Simulation summary

compound & symmetry & system & method & result & measured \\
\hline
ordered Ga0.5Al0.5P & R3m & +1.5% uniaxial strain along [1-100] & PET-OMAD-S (machine-learned potential) & mean atomic volume 20.4 Å3/atom & - \\
rock-salt hafnium mononitride & Fm-3m & - & DFT (PBE) & C44 112.5 GPa; Poisson's ratio (Hill) 0.262; polycrystalline longitudinal sound velocity 5.873 km/s; aggregate shear-wave velocity VS 3.337 km/s; Debye temperature from elastic constants 489.1 K & C44 150 GPa (295 K, neutron scattering), Poisson's ratio 0.25 (cubic), Debye temperature 421 K (calorimetric) \\
Mn5Si3 & P63/mcm & +3% biaxial strain in the (0001) plane & rev-vdW-DF2 & DOS within ~0.4 eV of EF 1.163 states/eV per atom & - \\
NbMo5 & Cmmm & +2% biaxial strain in the (001) plane, other dimensions held & DFT (PBEsol) & average nearest-neighbor distance ⟨dNN⟩ 2.722 Å; distance from molybdenum to the closest atom in its first coordination shell 2.706 Å; longest Mo bond length in the first coordination shell 3.238 Å & - \\
TiAuCu2 & P4/mmm & -1% biaxial strain in the (001) plane & DFT (PBEsol) & magnetic moment per atom 0.13 μ_B/atom & - \\
ThTiB4 & Cmmm & on the lattice of ThVB4 & DFT (r2SCAN) & lowest optical phonon frequency at Γ (imaginary shown as negative) 135.3 cm^-1 & - \\
rhombohedral Bi2Se3 & R-3m & +1.6% biaxial strain in the (0001) plane, other dimensions held & PBE+D3(BJ) & lowest optical phonon frequency at Γ (imaginary shown as negative) 41.83 cm^-1 & - \\
BeCo2O3 & Imm2 & - & WC & magnetic moment per atom 0.00 μ_B/atom & - \\